Simulation summary

Q: What does HSE give for AgBi5Nb4O18 in Cm?
A: The calculated least direct gap is 3.83 eV.

Task: estimate the PBE0 result for Zr15LaO32 in P1.
Answer: density 5.81 g/cm³ and energy above competing phases 54 meV/atom

Task: estimate the r²SCAN result for Be3K4O5(1 0 -1) surface in C2/c.
Answer: surface energy 0.4 J/m²

Task: estimate the r²SCAN result for CuAu-I-type PdMn.
Answer: volume 15 Å³ per atom
As measured, it has a volume of 14.84 Å³/atom (diffraction).

Task: estimate the the study of a defect in DD-RSH-CAM (with r2SCAN+rVV10's lattice and size correction) result for palladium in an interstitial position (Pd_{i}) in Ba2SiTe4 in P2_1/m.
Answer: defect's donor level by DD-RSH-CAM, below the conduction-band bottom 1.87 eV and defect's deepest level by DD-RSH-CAM, from the nearer band edge 0.29 eV

Q: What does r²SCAN give for the (111) surface of Zr4ZnSi in P4/mcc?
A: The surface energy is 2.0 J/m².

Task: estimate the r2SCAN+rVV10 result for Rh3LaGe2(20-21) surface in P6/mmm.
Answer: surface energy 1.7 J/m²

Q: What does r²SCAN give for the (111) surface of Cd2Sn2Sb3As in C2?
A: The surface energy is 0.4 J/m².